Calculated properties

Calculations on a substitutional tantalum impurity at the scandium site (Ta_Sc) in hexagonal Sc2Se (P63/mmc, No. 194) (1 out of 16) with r2SCAN+rVV10 yield a density of states within about 0.4 eV of the Fermi energy of 1.135 states/eV per atom.
With HSEsol, we obtain for a neutral La-on-Ni antisite (next to 3 Ga, 1 La, 3 Ni and 3 Y) in LaYNi4Ga2 (P-6m2) (32-atom cell) a density of states within about 0.4 eV of the Fermi energy of 0.512 states/eV per atom.
Calculations on a neutral vacant gallium site (Va_Ga) (next to 6 Ga, 1 In and 3 Zn) in rhombohedral Ga8InZn6 (R-3, No. 148) (supercell of 30 atoms) with TM yield a density of states within about 0.4 eV of the Fermi energy of 0.345 states/eV per atom.
With r2SCAN meta-GGA, we obtain for Si substituting for Al in ZrCu4Al (F-43m) (1 in 4) a density of states within about 0.4 eV of the Fermi energy of 0.571 states/eV per atom.
Calculations on cubic Ga2OY6 (Fm-3m, No. 225) with MS1 yield a density of states within about 0.4 eV of the Fermi energy of 0.866 states/eV per atom.
With DFT-LDA, we obtain for Si2C (I41/amd) a density of states within about 0.4 eV of the Fermi energy of 0.225 states/eV per atom.
Calculations on Mg4Sc3TiRh4Pt4 (P-42m) with HSE06 hybrid DFT yield a density of states within about 0.4 eV of the Fermi energy of 0.324 states/eV per atom.
Calculations on hexagonal MoReS8Sn2 (P-6m2, No. 187) with HSE06+D3(BJ) yield a density of states within about 0.4 eV of the Fermi energy of 0.166 states/eV per atom.
With rVV10, we obtain for a neutral interstitial hydrogen atom (H_i) in monoclinic ordered HfSe1.25Te0.75 (Pm, No. 6) (supercell of 24 atoms) a density of states within about 0.4 eV of the Fermi energy of 0.237 states/eV per atom.
Calculations on a neutral N interstitial in Hf4BN3 (Pm-3m) (32-atom cell) with r2SCAN meta-GGA yield a density of states within about 0.4 eV of the Fermi energy of 0.233 states/eV per atom.
Calculations on Au substituting for Ag (site 4 of 5) in Ag5CuAl4 (Pm) (1 in 20) with r2SCAN+SOC yield a density of states within about 0.4 eV of the Fermi energy of 0.251 states/eV per atom.
With HISS, we obtain for a neutral vacant rhodium site (Va_Rh) in cubic RhSbZn (F-43m, No. 216) (supercell of 24 atoms) a density of states within about 0.4 eV of the Fermi energy of 0.429 states/eV per atom.
Calculations on a substitutional zinc impurity at the platinum site (Zn_Pt) (next to 6 Y) in cubic Ga4Pt13Y6 (Im-3m, No. 229) (1 out of 26) with HSE06 hybrid DFT yield a density of states within about 0.4 eV of the Fermi energy of 0.318 states/eV per atom.
With r2SCAN meta-GGA, we obtain for a substitutional lithium impurity at the nickel site (Li_Ni) (site 1 of 2) in tetragonal AuNi3 (I4/mmm, No. 139) (4.17% Li substitution) a density of states within about 0.4 eV of the Fermi energy of 1.120 states/eV per atom, a near-EF spin polarization of -72.06 % and a maximum local spin moment of 0.712 μ_B.
Calculations on Cu4O3 (I41/amd) with MS0 yield a density of states within about 0.4 eV of the Fermi energy of 0.069 states/eV per atom, a near-EF spin polarization of -31.89 % and a maximum local spin moment of 0.664 μ_B. Experiment gives it an ordered moment of 0.46 μB (single crystal, for Cu, single-crystal neutron diffraction).
Calculations on a neutral S vacancy (site 8 of 8) in VMo2NbS8 (Cm) (24-atom cell) with DFT (PBEsol) yield a density of states within about 0.4 eV of the Fermi energy of 0.461 states/eV per atom.
With DFT-LDA, we obtain for a substitutional selenium impurity at the chlorine site (Se_Cl) (3-fold site) in orthorhombic Cl10K4OW2 (Fmmm, No. 69) (1 out of 20) a density of states within about 0.4 eV of the Fermi energy of 0.550 states/eV per atom.
With r2SCAN meta-GGA, we obtain for tetragonal Al2Co (P4/mmm, No. 123) a density of states within about 0.4 eV of the Fermi energy of 0.394 states/eV per atom.
With r2SCAN meta-GGA, we obtain for tetragonal Al5CoY (P4/mmm, No. 123) a density of states within about 0.4 eV of the Fermi energy of 0.283 states/eV per atom.
Calculations on tetragonal Ag4Hf3W4Zr (I4mm, No. 107) with DFT (PBEsol) yield a density of states within about 0.4 eV of the Fermi energy of 0.489 states/eV per atom, a G_VRH of 71.09 GPa, a Young's modulus E in the Hill approximation of 187.9 GPa, a largest normal-mode wavenumber at the simulation cell's Brillouin-zone center of 212.8 cm⁻¹, a Poisson's ratio (Hill) of 0.322 and a longitudinal acoustic velocity (polycrystalline average) of 4.372 km s⁻¹.
With DFT (PBEsol), we obtain for a neutral N vacancy (next to 2 Hf, 1 Ti and 3 Zr) in HfZr2TiN4 (I-4m2) (32-atom cell) a density of states within about 0.4 eV of the Fermi energy of 0.381 states/eV per atom.
Calculations on monoclinic Ta5Ti (P21/m, No. 11) with HSE06 hybrid DFT yield a density of states within about 0.4 eV of the Fermi energy of 1.135 states/eV per atom.
Calculations on a substitutional oxygen impurity at the carbon site (O_C) in orthorhombic CHf3Sb (Cmcm, No. 63) (1 out of 6) with HSE06 hybrid DFT yield a density of states within about 0.4 eV of the Fermi energy of 0.308 states/eV per atom.
Calculations on Lu substituting for Ti in L12 TiPt3 (Pm-3m) (1 in 8) with r2SCAN meta-GGA (remark: doubtful) yield a density of states within about 0.4 eV of the Fermi energy of 0.468 states/eV per atom.